Computed values

With optB88-vdW, we obtain for Re3B (Cmcm) (remark: from a calculation that gave no moduli) an elastic stiffness coefficient c11 of 574 GPa, an elastic stiffness coefficient c12 of 260 GPa, an elastic stiffness coefficient c13 of 259 GPa, an elastic stiffness coefficient c33 of 526 GPa, an elastic stiffness coefficient c44 of -64.0 GPa and an elastic stiffness coefficient c66 of 223 GPa.
With DFT-r2SCAN, we obtain for FeSi-type OsSi (P213) a calculated band gap E_g of 0.61 eV. As measured, it has a band gap of 0.34 eV (cubic).
With optB88-vdW, we obtain for hexagonal Rh3Th7 (P63mc) a mean atomic volume of 27.5 Å3/atom. As measured, it has a volume of 27.40 Å³/atom (diffraction).
Calculations on cobalt triantimonide skutterudite with revPBE yield a polycrystalline shear modulus G of 55.9 GPa, an isotropic Young's modulus of 136 GPa, an effective isotropic Poisson ratio of 0.217, an elastic stiffness coefficient c11 of 173 GPa, an elastic stiffness coefficient c12 of 33.6 GPa and an elastic stiffness coefficient c13 of 33.6 GPa. As measured, it has a shear modulus of 57 GPa (skutterudite, 298 K, 95% dense), a Young's modulus of 148 GPa (skutterudite, 298 K, 99% dense) and a Poisson's ratio of 0.2 (skutterudite, 298 K, 99% dense).
Calculations on marcasite-type RuP2 (Pnnm) (on the r2SCAN structure) with DFT-HSE06 yield a calculated direct band gap of 1.78 eV.
With DFT-PBEsol, we obtain for orthorhombic cadmium orthosilicate (Fddd) an elastic stiffness coefficient c33 of 276 GPa, an elastic stiffness coefficient c44 of 22.4 GPa and an elastic stiffness coefficient c66 of 39.2 GPa.
Calculations on SrMgSnSe4 (Fdd2) with B3LYP yield a cell length a of 22.470 Å, a cell parameter along the b axis of 22.605 Å and a c of 13.672 Å. Measurements on it find a = 21.76, b = 21.858, c = 13.406 Å (293 K, diffraction, on the paper's own axes).
With HSE06+D3, we obtain for trippkeite copper(II) metaarsenite a highest zone-centre mode frequency (LO/TO splitting included) of 837 cm^-1.
Calculations on rhombohedral neodymium aluminate with HSE06+D3 (remark: of the electrons alone, at long wavelengths) yield an optical index n of 2.02 and a birefringence of 0.0251.
With BEEF-vdW, we obtain for hexagonal pentatitanium trisilicide (P63/mcm) an enthalpy of formation of -0.76 eV atom⁻¹. Experiment gives it a formation enthalpy of -579 kJ/mol (hexagonal).
With r²SCANh, we obtain for YCrO4 (I41/amd) an enthalpy of formation of -2.78 eV atom⁻¹.
Calculations on pyrope (Al2Mg3O12Si3) with PBE+D3 yield a highest zone-centre mode frequency (LO/TO splitting included) of 1037 cm^-1.
Calculations on chalcopyrite AgGaS2 (I-42d) with r²SCANh yield a cell length a of 5.758 Å and a c of 10.366 Å. In experiments on it, a = 5.755, c = 10.28 Å (chalcopyrite, 298 K).
With DFT-r2SCAN, we obtain for cubic barium fluoride a cell length a of 6.195 Å. Measurements on BaF2 (Fm-3m) find a = 6.2 Å.
With LAK, we obtain for rock salt cerium nitride a cell length a of 5.184 Å. Measurements on it find a = 5.01 Å (NaCl type, structure type probable).
Calculations on orthorhombic CsCu2I3 (Cmcm) with BEEF-vdW yield a mean atomic volume of 39.8 Å3/atom. In experiments on CsCu2I3 (Cmcm), the volume is 34.94 Å³/atom (diffraction).
With DFT-r2SCAN, we obtain for trigonal Se (P3221) an ε_∞ of 8.18. In experiments on it, the electronic permittivity is 6.6 (in the basal plane, crystalline, infrared).
Calculations on rutile (titanium dioxide) with DFT-PBE yield a mean atomic volume of 10.6 Å3/atom. As measured, TiO2 (P42/mnm) has a volume of 10.41 Å³/atom (diffraction).
Calculations on monoclinic hydrogen trititanate (C2/m) with r²SCAN0 yield a calculated direct band gap of 6.07 eV. Measurements on Ti3O5(OH)2 (layered trititanate, C2/m) find a band gap of 3.65 eV (nanostructure, UV-vis diffuse reflectance).
Calculations on Er-211 (Er211) with B3LYP (remark: 4f levels left out) yield a calculated band gap E_g of 3.65 eV.
Calculations on monoclinic BiP2S7Tl2 (C2/c) with r²SCAN+rVV10 yield an energy of cohesion of 3.46 eV atom⁻¹.
Calculations on CsCl-type CsAu (Pm-3m) with HSEsol yield a calculated band gap E_g of 1.05 eV. Measurements on CsAu (Pm-3m) find an optical gap of 2.6 eV (optical absorption).
With G₀W₀@r²SCAN, we obtain for corundum-type Mg4Ta2O9 (P-3c1) (on the r2SCAN structure) a calculated band gap E_g of 6.94 eV.
With G₀W₀@HSE06, we obtain for orthorhombic BaIn2La2Se7 (Pbam) (after r2SCAN+rVV10 structural relaxation) a calculated direct band gap of 1.92 eV.
Calculations on hexagonal La2O2S (P-3m1) with SCAN yield a cell length a of 4.047 Å and a c of 6.951 Å. Experimentally, it has a = 4.062, c = 6.943 Å (hexagonal).
Calculations on spinel Cr2Se4Zn with DFT (LDA) (remark: in its own antiferromagnetic order) yield a net spin moment of 0.00 Bohr magnetons per atom. Measurements on it find a saturation moment per atom of 0.8571 μB (spinel, 2 K, magnetisation).
With optB88-vdW, we obtain for Fe2Mo3O8 (P63mc) a Fe spin moment of 3.29 μB and a Mo spin moment of 0.06 μB. Experiment gives Fe2Mo3O8 (P63mc) an ordered moment of 4.6 μB (for Fe, 4.2 K, neutron powder diffraction).
Calculations on orthorhombic EuGeS4Zn (Fddd) with r²SCAN0 yield a calculated direct band gap of 2.24 eV. When EuGeS4Zn (orthorhombic, Fdd2) is measured, the band gap is 2.26 eV (single crystal).
Calculations on Co3O4 (Fd-3m) with DFT-r2SCAN (remark: with HSE06's ε∞) yield a highest zone-centre mode frequency (LO/TO splitting included) of 711 cm^-1.
With HSE06+D3, we obtain for tetragonal zirconium silicate (I41/amd) a static dielectric constant of 11.6. When it is measured, the static permittivity is 12 (zircon, ceramic, approximate value).
Calculations on tetragonal scheelite BiVO4 (I41/a) with DFT-r2SCAN yield an ε_∞ of 6.46.
Calculations on CaNb2O6 (Pbcn) with r²SCANh yield a cell length a of 14.970 Å, a cell parameter along the b axis of 5.770 Å and a c of 5.204 Å. Measurements on CaNb2O6 (Pbcn) find a = 14.926, b = 5.752, c = 5.204 Å (diffraction, on the paper's own axes).